We ran PET-MAD-S 1.6 (machine-learned potential) on Al3Ga3N4P2 in Cm, monoclinic (remark: without LO-TO splitting) and found that its ω_max(Γ) is 732 cm-1.
When B2 RuTi ((110) in-plane biaxial strain of +1.6%, no out-of-plane cell relaxation) is calculated with SevenNet-l3i5 (machine-learned potential) (remark: without LO-TO splitting), the ω_max(Γ) is 135 cm-1.
We ran GGA-PBE on Si2GeSn in P3m1, trigonal (biaxially strained by -1.5% in the (0001) plane) (remark: without LO-TO splitting) and found that its ω_max(Γ) is 373 cm-1.
In the lab, CdS (F-43m) shows a highest zone-centre phonon of 246 cm⁻¹ (film, 4.1 nm, 100 K, in situ resonant Raman). We ran PBE+D3(BJ) on wurtzite CdS (under +2.25% shear between [11-20] and [0001]) (remark: without LO-TO splitting) and found that its ω_max(Γ) is 292 cm-1.
When Ti2ZrHfO8 in Cmm2, orthorhombic (uniaxially strained by +0.5% along [100]) is calculated with PET-MAD-S 1.6 (machine-learned potential) (remark: without LO-TO splitting), the ω_max(Γ) is 791 cm-1.
When Be4Se3S in P-43m, cubic (biaxially strained by -2% in the (111) plane) is calculated with PET-OMat-S (machine-learned potential) (remark: without LO-TO splitting), the ω_max(Γ) is 632 cm-1.
We ran SevenNet-0 (machine-learned potential) on Al3PAsSb in Imm2, orthorhombic (remark: without LO-TO splitting) and found that its ω_max(Γ) is 377 cm-1.
When In4AlP4Bi in Cm is calculated with SevenNet-0 (machine-learned potential) (remark: without LO-TO splitting), the ω_max(Γ) is 397 cm-1.
We ran GGA-PBEsol on wurtzite CdSe in P63mc (remark: without LO-TO splitting) and found that its ω_max(Γ) is 185 cm-1.
We ran r²SCAN on Al3Co in P4/mmm, tetragonal (biaxially strained by +2.4% in the (001) plane) (remark: without LO-TO splitting) and found that its ω_max(Γ) is 321 cm-1.
Experimentally, unstrained GaAs (F-43m) has a highest zone-centre phonon of 267.5 cm⁻¹ (zone-centre TO phonon). We ran SevenNet-0 (machine-learned potential) on zincblende GaAs in F-43m, cubic (uniaxially strained by +1% along [110]) (remark: without LO-TO splitting) and found that its ω_max(Γ) is 217 cm-1.
We ran MACE-MPA-0 (machine-learned potential) on AlGaP2 in P-4m2, tetragonal (at 1.5 GPa) (remark: without LO-TO splitting) and found that its ω_max(Γ) is 426 cm-1.